{"formula": "CaMn2PAs", "sg": "P3m1", "case": "at 4 GPa", "xc": "r²SCAN+rVV10", "magnetic moment [μB/atom]": 0.00}
{"formula": "monoclinic FeO4PTl", "sg": "C2/c", "xc": "r²SCAN", "magnetic moment [μB/atom]": 0.00}
{"formula": "monoclinic Co3Cu", "sg": "C2/m", "xc": "PBE", "magnetic moment [μB/atom]": 1.24}
{"formula": "rhombohedral CoNi3", "sg": "R-3m", "case": "-1.5% uniaxial strain along [0001]", "xc": "PBEsol", "magnetic moment [μB/atom]": 0.88, "measured": "unstrained CoNi3 (alloy, Fm-3m): saturation moment per atom = 0.9625 μB (magnetic induction)"}
{"formula": "MoS4Zr", "case": "freestanding sheet, on the lattice of HfZrS4", "xc": "PBE", "magnetic moment [μB/atom]": 0.33}
{"formula": "CoNiO3", "sg": "R-3", "case": "-4.5% biaxial strain in the (0001) plane, other dimensions held", "xc": "LDA", "magnetic moment [μB/atom]": 0.00}
{"formula": "monoclinic CrCsP2Se7", "sg": "C2", "case": "at 1 GPa", "xc": "PBE", "magnetic moment [μB/atom]": 0.27}
{"formula": "IrCo2", "sg": "P-3m1", "xc": "PBE", "remark": "not the ground state", "magnetic moment [μB/atom]": 1.13}
{"formula": "K2Cr4O9", "sg": "P42/m", "xc": "r²SCAN", "magnetic moment [μB/atom]": 0.00}
{"formula": "L10 FePt", "sg": "P4/mmm", "xc": "r²SCAN", "magnetic moment [μB/atom]": 1.73, "measured": "net moment = 1.7 μB/atom"}
{"formula": "tetragonal Cd2Co3N2Ni3", "sg": "P4mm", "xc": "BLYP", "magnetic moment [μB/atom]": 0.34}
{"formula": "tetragonal CoMnScZr", "sg": "P4mm", "xc": "PBEsol", "magnetic moment [μB/atom]": 0.15}